Computed values

We ran DFT (LDA) on Mg3SSe2(010) surface in Cc (12.4 Å thin film) and found that its electron affinity χ is 3.76 eV.
When Bi substituting for Hg (site 1 of 2) in Cd3Hg2Zn2S7 in Cm (1 in 6) is calculated with DFT-r2SCAN, the lattice parameter along the a axis is 7.010 Å, the unit cell dimension b is 4.047 Å, the unit-cell parameter c is 24.05 Å, the average nearest-neighbor distance at the 4-coordinate dopant site is 2.705 Å and the relative change in mean atomic volume is 1.720 %.
We ran DFT-r2SCAN on Te at the As position (Te_As) in Ba2Ag2AsSb in P-6m2 (1 in every 4 substituted) and found that its lattice parameter along the a axis is 4.791 Å, its unit-cell parameter c is 9.209 Å, its average nearest-neighbor distance at the 3-coordinate dopant site is 3.000 Å and its relative change in mean atomic volume is 2.153 %.
When SrCuO6I in P312 is calculated with DFT-PBEsol, the formation enthalpy is -1.14 eV/atom.
When a neutral Au antisite on the Pt site (Au_Pt) in Mg4Pt2PdAu in R-3m (supercell size: 32 atoms) is calculated with DFT-PBEsol, the average DOS within approximately ±0.4 eV of the Fermi level is 0.327 states/eV per atom.
When a neutral Pd antisite on the Ni site (Pd_Ni) (site 2 of 7) in CoPdNi10 in Imm2 (36-atom host supercell, chemical potentials taken from the elemental phases) is calculated with DFT-r2SCAN, the formation energy E_f is 0.13 eV.
When Mo3GeSi5 in Imm2 is calculated with MACE-MPA-0 (machine-learned potential), the formation enthalpy is -0.44 eV/atom.
We ran DFT-HSE06 on Na3Li2RuO4 in C2 and found that its mean atomic volume is 13.1 Å³ per atom.
When Al at the Ta position (Al_Ta) (site 1 of 2) in 4Hb-TaSe2 in P63/mmc (1 in every 12 substituted) is calculated with rVV10, the average DOS within approximately ±0.4 eV of the Fermi level is 0.558 states/eV per atom.
When La2Pt4InSi3 in C222 is calculated with DFT-PBEsol, the average DOS within approximately ±0.4 eV of the Fermi level is 0.535 states/eV per atom.
When Hf3Ti5N8 in R-3m is calculated with DFT-HSE06, the average DOS within approximately ±0.4 eV of the Fermi level is 0.308 states/eV per atom.
When a neutral Ti vacancy (V_Ti) (site 1 of 2) in ZnPbTi4N2 in P-6m2 (32-atom host supercell, chemical potentials taken from the elemental phases) is calculated with DFT-HSE06 (remark: doubtful: it includes the strain energy of another functional's geometry), the formation energy E_f is 3.36 eV.
When Co3Si(010) surface in Cmcm (7.3 Å thin film) is calculated with BEEF-vdW, the magnetic moment is 0.86 μB/atom.
When Sb substituting for Ge (4-fold site) in Ti2IrGe2 in C2/m (1 in 12) is calculated with DFT-r2SCAN, the average DOS within approximately ±0.4 eV of the Fermi level is 0.590 states/eV per atom.
When La3Au2 in Fmmm is calculated with MACE-MPA-0 (machine-learned potential), the mean atomic volume is 29.1 Å³ per atom.
When Sc2LiAgHf2Se8 in Imm2 is calculated with DFT-r2SCAN, the mean atomic volume is 24.7 Å³ per atom.
When a neutral native N interstitial (N_i) in Ca3NTe in Pm-3m (supercell size: 40 atoms) is calculated with DFT-r2SCAN, the largest displacement of a host atom is 0.311 Å.
When Cd2Hg2STe3(010) surface in Cm (9.0 Å thin film) is calculated with DFT-r2SCAN, the electron affinity χ is 4.21 eV.
We ran HSE06+D3(BJ) on Bi2Sb2S3Te3 in C2/m (remark: doubtful: the k-points may have missed a band edge, or a crossing of bands) and found that its calculated E_gap (HOMO-LUMO) is 0.166 eV.
When PdAu2Al6 in Immm is calculated with MS0, the average DOS within approximately ±0.2 eV of the Fermi level is 0.311 states/eV per atom.
When Cs2YbBrCl3 in Immm is calculated with DFT-HSE06 (remark: doubtful), the harmonic average of the effective mass of holes over crystal directions is 7.612 m_0.
In experiments on undoped Sb2SeTe2 (R-3m), the band gap is 0.34 eV (296 K, optical transmission). We ran r2SCAN+rVV10 on Bi at the Sb position (Bi_Sb) in tetradymite-type Sb2SeTe2 (1 in every 14 substituted) and found that its calculated largest energy gap near the Fermi level is 0.226 eV and its calculated E_gap (HOMO-LUMO) is 0.226 eV.
We ran SevenNet-l3i5+D3(BJ) (machine-learned potential) on a neutral I vacancy (V_I) in La2PbI2 in P-3m1 (35-atom host supercell, chemical potentials taken from the elemental phases) and found that its formation energy E_f is 3.24 eV.
We ran DFT-PBEsol on a neutral Sn vacancy (V_Sn) (site 3 of 3) in SrNb6Sn6 in P6/mmm (supercell size: 26 atoms) and found that its average DOS within approximately ±0.4 eV of the Fermi level is 0.556 states/eV per atom.
We ran DFT-r2SCAN on As at the Mg position (As_Mg) in MgGeP2 in I-42d (1 in every 8 substituted) (remark: doubtful) and found that its energy of substitution is 3.32 eV.
We ran PET-MAD-S 1.6 (machine-learned potential) on the (100) surface of Cd2Hg2ZnSe5 in I-4m2 (6.4 Å film) and found that its γ_surf is 0.34 J/m^2.
When W at the Ta position (W_Ta) (site 1 of 3) in Ta3Nb5C4 in P3m1 (1 in every 12 substituted) is calculated with DFT-HSE06, the average DOS within approximately ±0.4 eV of the Fermi level is 0.256 states/eV per atom.
We ran OFR2 on a neutral Sc antisite on the Si site (Sc_Si) (next to 6 Sc and 3 Zr) in ScZrSi in P-62m (27-atom host supercell, chemical potentials taken from the elemental phases) (remark: doubtful: it includes the strain energy of another functional's geometry) and found that its formation energy E_f is 3.56 eV.
We ran MACE-MPA-0 (machine-learned potential) on MnFe3Ni2(001) surface in C2/m (5.2 Å thin film) and found that its γ_surf is 2.35 J/m^2.
We ran DFT-PBEsol on a neutral Al vacancy (V_Al) (site 2 of 6) in Al6As5Sb in Pm (supercell size: 24 atoms) (remark: doubtful) and found that its net μ_spin per cell is 0.204 μ_B and its max. atomic spin moment ms is 0.020 μ_B.
We ran DFT-r2SCAN on the (110) surface of MgMnAu2 in P4/mmm (4.5 Å film) and found that its electron work function is 4.05 eV.
We ran PBEsol+DMFT on Li2CoSnS4 in Pc and found that its maximum PM-phase persistent d-shell moment is 2.811 μ_B and its largest instantaneous d-shell moment m_inst is 2.853 μ_B.